Simulation summary

Within PBEsol, a neutral Nb vacancy (next to 8 Nb) in Nb3Mo (Fm-3m) (32-atom cell, Mo-rich) is found to have an E_f of 2.49 eV.

Sn substituting for Ti (Sn_Ti) in corundum-type titanium(III) oxide (No. 167) (1 in 16) was studied in PBEsol+DMFT, where its max. long-lived d moment (PM state) equals 0.369 μB and its largest equal-time local magnetic moment of any d shell equals 1.409 μB.

a (001)-oriented Pd₂B surface (No. 58) (4.7 Å film) was studied in r²SCAN, where its surface energy σ equals 2.03 J/m^2.

Within r²SCAN, a neutral Mo antisite on the Co site (Mo_Co) in Mo₂CoNi (No. 139) (32-atom cell) is found to have a mean outward relaxation of the nearest neighbours around the defect of 0.049 Å and a maximum host-atom displacement of 0.061 Å.

a (100)-oriented ordered Sn₀.₈Ge₀.₂Te surface (No. 79) (14.7 Å film) was studied in r²SCAN, where its surface energy σ equals 0.23 J/m^2.

A neutral K vacancy defect (Vac_K) in Rb₂KAt₃ (No. 164) (24-atom cell, from the pure elements) was studied in LDA (remark: doubtful: it includes the strain energy of another functional's geometry), where its E_f equals 4.18 eV.

a (001)-oriented TaPt₃Ni surface (No. 15) (8.9 Å film) was studied in r²SCAN, where its surface energy σ equals 2.12 J/m^2.

Within r2SCAN+D3(BJ)-ATM, a (100)-oriented ordered Mg₀.₂Cd₀.₈S₀.₆Te₀.₄ surface (No. 119) (6.5 Å film) is found to have an ionisation energy of 5.49 eV.

Within r²SCAN, Sr3YAu4Al4 (Pm) is found to have a volume of 22.9 A^3/atom.

Hf2VSnSe8 (P2/m) was studied in HSE06+D3(BJ) (remark: not the ground state), where its net magnetization equals 0.08 μB per atom.

Ge substituting for Te (Ge_Te) in ZnTe (zinc telluride) (1 in 16) was studied in HSE06, where its calculated widest gap in the density of states around E_F equals 1.487 eV. Experimentally, undoped ZnTe (F-43m) has a band gap of 2.26 eV.

a (112̄0)-oriented Fe₂Co surface (No. 164) (7.9 Å film) was studied in r²SCAN, where its calculated bandgap equals 0.00 eV.

Y substituting for La (Y_La) in LaCoIn₅ (No. 123) (1 in 4) was studied in r2SCAN+rVV10, where its substitutional energy equals 0.14 eV.

a (010)-oriented BaO₆Br₂ surface (No. 15) (8.1 Å film) was studied in PBEsol, where its surface energy σ equals 0.30 J/m^2.

Within r²SCAN, a (001)-oriented Pd₃AuCu surface (No. 15) (4.5 Å film) is found to have a N(E) within ~0.2 eV of E_F of 1.421 states/eV per atom.

Within HSE06, Be₂PN₃ (No. 36) is found to have a unit-cell edge length a of 8.408 Å, a b lattice parameter of 4.860 Å and a lattice parameter c of 4.550 Å. In experiments on Be2PN3 (Cmc21), a = 8.461, b = 4.878, c = 4.569 Å (powder X-ray diffraction, on the paper's own axes).

Au substituting for Ni (Au_Ni) in wolframite-type nickel molybdate (1 in 4) was studied in PBEsol+SOC (remark: not the ground state; doubtful: the moment doesn't fit the electron count, so bands are partly filled on this k-mesh), where its total spin magnetic moment of the cell equals 5.6 μB, its maximum spin magnetic moment on a single atom equals 1.481 μB and its maximum magnitude of the site-projected orbital moment equals 0.150 μB.

a (110)-oriented TiNbCN surface (No. 109) (6.1 Å film) was studied in BEEF-vdW (remark: doubtful: it includes the strain energy of another functional's geometry), where its surface energy σ equals 2.94 J/m^2.

Within PBEsol, a (101̄0)-oriented YAuO₂ surface (No. 194) (12.2 Å film) is found to have a surface energy σ of 0.73 J/m^2.

Within LDA, Bi substituting for Te (Bi_Te) (site 3 of 3) in ordered Cd₀.₂₅Zn₀.₇₅Se₀.₂₅Te₀.₇₅ (No. 160) (1 in 12) (remark: doubtful: it includes the strain energy of another functional's geometry) is found to have a substitutional energy of 1.80 eV.

Within HSE06, the (010) surface of Lu4Hf3O12 (P-1) (12.1 Å film) is found to have a CBM depth below vacuum of 1.90 eV.

Within PET-MAD-S 1.6 (machine-learned potential), Y₅PdTe₄ (No. 87) is found to have a lowest zone-center optical phonon frequency (negative if imaginary) of 48.97 cm⁻¹.

The (10-10) surface of La6GaSn2 (P-62m) (14.1 Å film) was studied in HSE06 (remark: doubtful: it includes the strain energy of another functional's geometry), where its surface energy σ equals 0.85 J/m^2.

The (110) surface of SrAsH (P21/m) (6.3 Å film) was studied in PBEsol, where its calculated lowest direct bandgap equals 1.056 eV.